Calculated properties

At the PBE+D3(BJ) level, Mg4ZnSe5 [I4/m] shows an effective mass of electrons of 0.28 m0. At the GFN1-xTB (tight binding) level, ordered AlP0.75As0.25 [R3m] shows an elastic stiffness c44 of 30.86 GPa, a Poisson's ratio (Hill) of 0.281, a theoretical Vickers hardness (Hv, empirical model) of 5.354 GPa, a longitudinal sound velocity vl (polycrystalline) of 6.605 km s⁻¹, a transverse elastic wave velocity in the polycrystal of 3.647 km s⁻¹ and a Debye temperature from elastic constants of 435.3 K. At the LAK level, γ'-MoC (remark: doubtful: it includes the strain energy of another functional's geometry) shows a formation energy from the elements of 0.0 eV/atom. When MoC (phase not stated) is measured, the formation enthalpy is -28.5 kJ/mol (298.15 K). According to CHGNet 0.3.0 (machine-learned potential), Cd4HgSe5 [P3m1] (+2.4% biaxial strain in the (0001) plane) has a strain energy Es of 5.673 meV atom⁻¹ and a half-trace of the in-plane stress tensor (compression negative) of 1.195 GPa. At the r2SCAN level, Zr5TiN6 [Pmmm] shows a formation energy from the elements of -2.0 eV/atom. At the MACE-MPA-0 (machine-learned potential) level, rutile SnO2 [P42/mnm] (+3% biaxial strain in the (001) plane, other dimensions held) (remark: without LO-TO splitting) shows an ω_max(Γ) of 642 cm⁻¹. In experiments on unstrained SnO2 (rutile (cassiterite), P42/mnm), the highest zone-centre phonon is 773 cm⁻¹ (Raman). According to GFN1-xTB (tight binding), ordered Sn0.2Si0.8C [I-4m2] (shear strain of +5.4% between the [100] and [001] directions) has an effective mass of electrons of 0.47 m0. At the PBE level, ordered Ti0.5Zr0.5C [P4/nmm] (in the HfZrC2 lattice) (remark: doubtful) shows a N(E) within ~0.2 eV of EF of 0.158 states/eV per atom. At the vdW-DF2 level, LaBiSc2O6 [P-3m1] shows a hole effective mass (harmonic mean over directions) of 1.616 m0. According to r2SCAN, MoAl2 [P4/mmm] (remark: without LO-TO splitting) has an ω_max(Γ) of 380 cm⁻¹. At the PBE level, HfCoSi2 [Pmmm] shows an average volume per atom of 14 Å³ per atom. According to PBEsol, ordered Sc0.4In0.4Al0.2N [C2/m] (ε_[010] = +0.75%, uniaxial) has a hole effective mass (harmonic mean over directions) of 0.710 m0, a strain energy Es of 0.592 meV atom⁻¹ and a uniaxial stress σ (positive in tension) of 2.420 GPa.